Simulation summary

At the r²SCAN level, IrRuMoO6 (P-3m1) (P-3m1 ordered phase, 33% dissimilar pairs) (remark: not the ground state) shows an energy of formation of -1.2 eV per atom.
According to r²SCAN, Al8AuPd7 (Cm) has a lattice constant a of 12.02 Å, a lattice constant b of 6.254 Å, a lattice constant c of 8.919 Å, a density of 7.746 g/cm³, a mean distance to the nearest neighbour of 2.533 Å and a β of the conventional cell of 132.2 °.
According to PBEsol, Ag3Ti (Fm-3m) has a density of states within about 0.2 eV of the Fermi level of 0.890 states/eV per atom and a mean Fermi velocity of 3.120 10⁵ m/s.
According to r²SCAN, Mn3AsCl2Br (Pm) (ε_biax = -1.5% in the (010) plane, all other strains zero) has a calculated band gap of 0.0 eV.
According to r2SCAN0, CuBaPO4 (I-4) has a calculated smallest direct gap of 4.155 eV.
At the HSE06 level, W2MoBaSe3 (P2_1/m) shows a calculated band gap of 0.0 eV.
At the r²SCAN level, PdAg2Ba (Cmcm) shows a lattice constant a of 4.525 Å, a lattice constant b of 11.04 Å, a lattice constant c of 7.984 Å, a density of 7.651 g/cm³, a mean distance to the nearest neighbour of 2.831 Å and a shortest distance from Pd to its first shell of neighbours of 2.749 Å.
At the r²SCAN level, ZnCdTe2 (Pna2_1) ([001] axis strained uniaxially by -1.2%) shows a mean electron mass of 0.10 electron masses.
According to MACE-MPA-0 (machine-learned potential), BiAlMg2O6 (R3) (-0.8% equibiaxial strain in (0001)) has a volume of 11 Å³ per atom.
At the HSE06 level, Au2Ba (Imma) (with the lattice vectors of BaHg2) shows an elastic Debye temperature of 127.4 K.
According to HSE06+D3, WSeS (C2/m) (C2/m order with 55% unlike pairs) has a volume of 19 Å³ per atom.
At the LDA level, Ni7Hf (P-6m2) (remark: doubtful) shows a volume of 11 Å³ per atom.
At the v2-sregTM level, Ga3BN3As (Cm) (pressurized to 9 GPa) shows a density of states within about 0.2 eV of the Fermi level of 0.104 states/eV per atom.
At the PET-OMat-S (machine-learned potential) level, Ga3AlN2P2 (Pm) shows a lowest optical phonon at the zone centre (negative if imaginary) of 102.5 cm⁻¹.
According to WC, VRb2Br5 (I4mm) ([001] axis strained uniaxially by -2.4%) has a net moment of 0.2 μB per atom.
According to MACE-MPA-0 (machine-learned potential), 2H delafossite silver aluminum oxide (under +2.25% shear between [0001] and [11-20]) has an energy relative to the unstrained cell of 0.582 meV/atom and a shear stress of 0.719 GPa.
At the r²SCAN level, PdSc2Sb3 (P-4m2) shows a lattice constant a of 3.924 Å, a lattice constant c of 8.879 Å, a density of 6.821 g/cm³, a mean distance to the nearest neighbour of 2.920 Å, a shortest distance from Sb to its first shell of neighbours of 2.775 Å and a longest distance from Sb to its first shell of neighbours of 3.439 Å.
At the HSE12s level, CdMoHf2 (P4/mmm) shows a calculated band gap of 0.0 eV.
At the OFR2 level, PtIrBaO6 (P312) (+0.5% equibiaxial strain in (0001)) shows a density of states within about 0.2 eV of the Fermi level of 0.415 states/eV per atom, a spin polarisation near the Fermi level of -5.07 %, a largest spin moment on one atom of 1.121 μB, an energy relative to the unstrained cell of 0.576 meV/atom and a mean in-plane stress, positive in tension of 0.992 GPa.
According to vdW-DF2, Mn2FeZnC (P4/mmm) has an energy of formation of 0.0 eV per atom.
According to rev-vdW-DF2, GeSi10C3 (R3m) has an energy of formation of 0.6 eV per atom.
According to vdW-DF, In2Sr6O (Fm-3m) has a volume of 35 Å³ per atom.
At the TM level, antimony tritelluride (Sb2Te3) (R-3c) ([1-100] axis strained uniaxially by +2%) shows a volume of 34 Å³ per atom. When unstrained Sb2Te3 (R-3m) is measured, the volume is 31.24 Å³/atom (diffraction).
At the r²SCAN level, H4FeO2Br2 (C2/m) (moments alternating up-down-up-down) shows a largest spin moment on one atom of 3.625 μB and an energy relative to the parallel start of 5.819 meV per Fe atom.
According to optB88-vdW, VNb2N3 (R32) ([1-100] axis strained uniaxially by +1.6%) has a calculated band gap of 0.0 eV.
According to rVV10, Ti4ZrTe10 (P-3m1) (remark: without LO-TO splitting) has a top optical phonon of 256 cm⁻¹.
According to PBEsol, GaCuSiSe4 (Ama2) has an energy of formation of -0.4 eV per atom.
At the r²SCAN level, Ni2MoW (P4/mmm) shows an energy of formation of 0.1 eV per atom.
At the r²SCAN level, L12 AgPt3 ([110] axis strained uniaxially by -0.5%) shows a calculated band gap of 0.0 eV.
At the DD-r2SCANH level, S8O (Pca21) (at 8 GPa) shows a calculated smallest direct gap of 2.842 eV.
At the LDA level, HfCdF6 (P4/mmm) (-1.5% equibiaxial strain in (001)) shows a calculated band gap of 0.0 eV.
According to EAM (force field), AgCo (R-3m) (+1.6% equibiaxial strain in (0001)) has a volume of 15 Å³ per atom.